Calculations on tetragonal V₇Mo [I4/mmm, tetragonal] with PET-OMat-S (machine-learned potential) yield a lowest optical-branch frequency at the BZ center (negative for an imaginary mode) of 133.1 cm^-1.

Calculations on trigonal Hf₂Sn₃S₄Se₆ [P3m1, trigonal] (-0.75% equibiaxial strain in (0001)) with LDA yield a calculated direct band gap of 0.884 eV.

Calculations on monoclinic Pb₂HgS₂Br₂ [C2/m, monoclinic] with rev-vdW-DF2 yield a K0 of 23 GPa.

Calculations on trigonal FrKNaSb [P-3m1, trigonal] with PBEsol yield a calculated direct band gap of 0.310 eV.

Calculations on monoclinic copper germanium sulphide [Cm, monoclinic] (Cm site ordering) with PBEsol yield a DOS within ~0.4 eV of EF of 0.361 states/eV per atom and an energy relative to the ordered Cc structure of 77.21 meV atom⁻¹.

With HSE06, we obtain for Fr2SnH6 [P-3m1] a calculated bandgap of 2.29 eV.

With HSE06, we obtain for orthorhombic Zr₂B₃ [Cmcm, orthorhombic] (uniaxially strained by -1% along [001]) a calculated bandgap of 0.00 eV.

With PBEsol, we obtain for O3-lithium chromite (uniaxially strained by +1.6% along [0001]) (remark: not the ground state; without LO-TO splitting) a maximum zone-center phonon frequency (no LO-TO splitting) of 561 cm^-1. Experiment gives unstrained LiCrO2 (R-3m) a highest zone-centre phonon of 589 cm⁻¹ (powder, Raman scattering at ambient conditions).

Calculations on double perovskite Ba2FeMoO6 [Fm-3m] with HSE06 (remark: doubtful) yield a calculated bandgap of 0.00 eV.

Calculations on orthorhombic MgCd₂Y₃Au₂Ag [Ama2, orthorhombic] with PET-MAD-S 1.6 (machine-learned potential) yield a K0 of 70 GPa.

With SCAN+rVV10, we obtain for monoclinic SrSi₄O₉ [C2, monoclinic] a mean atomic volume of 10.8 Å3/atom.

With DD-r²SCANH, we obtain for β-trigermanium tetranitride [P6₃/m, hexagonal] (strained +1.2% in shear between [1-100] and [11-20]) a calculated bandgap of 4.38 eV.

With r²SCAN-L, we obtain for H2HgF4 [C2/m] (remark: doubtful: it includes the strain energy of another functional's geometry) a formation enthalpy of -1.54 eV per atom.

With HSE06+D3, we obtain for cubic Rn [Im-3m, cubic] (under 1.5 GPa) a calculated direct band gap of 5.798 eV.

Calculations on triclinic Co₉AgCu₂ [P-1, triclinic] (P-1 atomic arrangement with 50% mixed pairs) with MACE-MPA-0 (machine-learned potential) yield a mean atomic volume of 11.7 Å3/atom.

With PBEsol, we obtain for rhombohedral Rh₄Ir [R-3m, rhombohedral] a density ρ of 14.73 g cm⁻³, a mean distance to the closest neighbouring atom of 2.677 Å, an a-axis length of 2.680 Å, a length of lattice vector c of 32.83 Å and an average nearest-neighbor distance at the 12-coordinate Ir site of 2.681 Å.

Calculations on monoclinic MnPt₃Se₈ [C2/m, monoclinic] with r²SCAN+rVV10 yield a DOS within ~0.4 eV of EF of 0.219 states/eV per atom, a spin polarization near the Fermi level of 37.11 % and a largest local magnetic moment (spin contribution) of 3.541 μ_B.

Calculations on MgGeAl2In2Se8 [Cm] (on the lattice of MgGeAl2In2S8) with r2SCAN yield a mean distance to the closest neighbouring atom of 2.410 Å and a mean distance between the Se site and its first-shell neighbors of 2.527 Å.

With PBEsol, we obtain for trigonal Cs₂LiVI₆ [P-3m1, trigonal] (uniaxially strained by +3% along [0001]) a mean atomic volume of 38.5 Å3/atom.

Calculations on monoclinic Be₃ZnS₃Te [Pm, monoclinic] with PBE0 yield a calculated bandgap of 2.75 eV.

Calculations on Mo3Ga2 [P4/mbm] (on the lattice of Mo3Al2) with LAK yield a reflectance R at λ = 589 nm of 45.84 %, a RI at 589 nm of 3.362, an Im(ñ) at 589 nm of 2.409, a RI at 193 nm of 1.423 and an Im(ñ) at 193 nm of 1.749.

With HSE06, we obtain for hexagonal KZnP [P-6m2, hexagonal] a calculated bandgap of 1.51 eV.

Calculations on tetragonal TiCo₅Pt₄ [P4/mmm, tetragonal] with PBEsol yield a formation enthalpy of -0.05 eV per atom.

Calculations on monoclinic Ni₂AgCu₅ [C2/m, monoclinic] with PBEsol yield an a-axis length of 16.70 Å, a cell parameter along the b axis of 2.567 Å, a length of lattice vector c of 4.401 Å, a density ρ of 9.586 g cm⁻³, a mean distance to the closest neighbouring atom of 2.486 Å and a lattice angle β of the conventional cell of 94.44 deg.